According to GGA-PBEsol, Sc substituting for Ti in TiSi3C4 (P-4m2) (1 in 4) has a lattice parameter a of 3.134 Å, a c-axis lattice parameter of 9.095 Å, an average distance from the dopant site to its 4 nearest neighbors of 2.148 Å and a relative change in volume per atom of 1.240 %. According to GGA-PBE, MgSnS2 (P4/mmm, tetragonal) has a lattice parameter a of 3.951 Å, a c-axis lattice parameter of 5.577 Å, a ρ of 3.951 g/cm3, an average distance from each atom to its closest neighbor of 2.788 Å and a closest atom–atom distance of 2.788 Å. At the GGA-PBEsol level, CaCu5-type YNi5 shows a lattice parameter a of 4.808 Å, a c-axis lattice parameter of 3.899 Å, a ρ of 8.135 g/cm3, an average distance from each atom to its closest neighbor of 2.457 Å and an average bond length from Ni to its 6 closest atoms of 2.395 Å. As measured, YNi5 (P6/mmm) has a = 4.892, c = 3.975 Å and a density of 7.76 g/cm³ (CaCu5 type, X-ray density from lattice constants). According to r²SCAN, a Se substitutional on Te in ordered Cd0.25Zn0.75S0.75Te0.25 (P3m1, trigonal) (1/4 substitution) has a lattice parameter a of 3.999 Å, a c-axis lattice parameter of 13.19 Å, an average distance from the dopant site to its 4 nearest neighbors of 2.450 Å and a relative change in volume per atom of -1.556 %. At the GGA-PBE level, ordered Zr0.5Ti0.5N (P4/mmm, tetragonal) shows a lattice parameter a of 3.148 Å and a c-axis lattice parameter of 4.440 Å. At the GGA-PBE level, CdNiO2 (R-3m, rhombohedral) shows a lattice parameter a of 3.171 Å and a c-axis lattice parameter of 15.65 Å. At the GGA-PBE level, TaNbO5 (C2/m, monoclinic) shows a lattice parameter a of 7.728 Å, a cell parameter along the b axis of 7.767 Å and a c-axis lattice parameter of 6.875 Å. At the r²SCAN level, Ta3WMo2 (Amm2) shows a lattice parameter a of 4.632 Å, a cell parameter along the b axis of 3.211 Å and a c-axis lattice parameter of 13.52 Å. According to r²SCAN, an O substitutional on F in ordered Sr0.25Ca0.75F2 (Pm-3m, cubic) (12.5% O-doped) has a lattice parameter a of 5.562 Å, an average distance from the dopant site to its 10 nearest neighbors of 2.640 Å and a relative change in volume per atom of 1.165 %. According to PBE+D3(BJ), HfTiTe4 (P-3m1) has a lattice parameter a of 3.793 Å and a c-axis lattice parameter of 12.93 Å. According to GGA-PBE, BiSb (P21/m) has a lattice parameter a of 4.763 Å, a cell parameter along the b axis of 4.479 Å, a c-axis lattice parameter of 6.534 Å, a ρ of 7.906 g/cm3, an average distance from each atom to its closest neighbor of 2.994 Å and an angle between the a and c axes of the conventional cell of 94.67 deg. When BiSb (R-3m) is measured, the density is 8.392 g/cm³ (284.15 K, specific gravity of Bi-Sb alloy). At the GGA-PBEsol level, NbSiC2 (P-4m2, tetragonal) shows a lattice parameter a of 3.195 Å and a c-axis lattice parameter of 4.792 Å.